[LDA] C16H2Br2F10N4 [P-1], at 6 GPa (remark: doubtful): electron effective mass m* = 3.59 m_e
[GGA-PBEsol] IrFe4 [I4/m], (100) biaxial strain, ε = +1.2%: electronic DOS in a window of about ±0.2 eV centered on the Fermi energy = 0.945 states/eV per atom, spin polarization near the Fermi level = 5.71 %, largest single-site spin moment (m_max) = 2.461 μ_B, average in-plane normal stress (+ tensile, − compressive) = 3.686 GPa
[LDA] hexagonal Laves phase Co3Mn2Ge [P63/mmc]: electronic DOS in a window of about ±0.4 eV centered on the Fermi energy = 1.246 states/eV per atom, spin polarization near the Fermi level = -38.66 %, largest single-site spin moment (m_max) = 3.269 μ_B
[r²SCAN] Cr2Al2C3 [C2/m]: volumetric mass density = 4.428 g/cc, mean NN distance = 1.970 angstrom, length of lattice vector a = 9.914 angstrom, cell parameter along the b axis = 2.970 angstrom, unit cell dimension c = 5.263 angstrom, lattice angle β of the conventional cell = 110.2 deg
[GGA-PBEsol] ZrSeTe [I212121]: average volume per atom = 34.2 Å³ per atom
[r²SCAN] Pb2FeTaO6 (lead ferrotantalate) [Pmm2], +2% uniaxial deformation along [001] (remark: not the ground state): largest single-site spin moment (m_max) = 4.112 μ_B; vs experiment: unstrained Pb2FeTaO6 (alloy, R3m): ordered moment = 3.08 μB (for Fe, 10 K, neutron powder diffraction)
[evGW0@r2SCAN] Na2Se5 [C2/m], under +0.75% shear between [001] and [010]: theoretical minimum direct band gap = 1.848 eV, median optical transition energy = 3.704 eV
[LDA] hcp elemental gallium: electronic DOS in a window of about ±0.2 eV centered on the Fermi energy = 0.385 states/eV per atom, mean Fermi velocity ⟨v_F⟩ = 15.75 10⁵ m/s
[WC] IrFe6Hf [P4/mmm], in the unit cell of VFe6Ir: net magnetization = 1.58 μB/atom
[PET-MAD-S 1.6 (machine-learned potential)] HgAt2 [I-42d] (remark: without LO-TO splitting): highest phonon wavenumber at q = 0 (without LO–TO splitting) = 99 cm⁻¹
[r²SCAN] Sn2PtSr [Cmcm]: ΔH_f = -0.81 eV/atom
[SevenNet-0 (machine-learned potential)] NiScSb [F-43m], in the unit cell of LuNiSb: bulk modulus B_0 = 76 GPa
[LDA] ZnHg2La [Fm-3m] (remark: doubtful): electronic DOS in a window of about ±0.2 eV centered on the Fermi energy = 0.341 states/eV per atom, mean Fermi velocity ⟨v_F⟩ = 10.54 10⁵ m/s
[HLE16] HgB2C8N8 [P-3m1], at a pressure of 0.5 GPa (remark: doubtful): harmonic mean of the directional hole effective masses = 3.696 m_e
[HSE] ScP (scandium monophosphide) [P-6m2], -3% uniaxial deformation along [11-20]: electronic DOS in a window of about ±0.2 eV centered on the Fermi energy = 0.046 states/eV per atom
[rev-vdW-DF2] C6H8As2O4S [P21/m]: harmonic mean of the directional hole effective masses = 0.702 m_e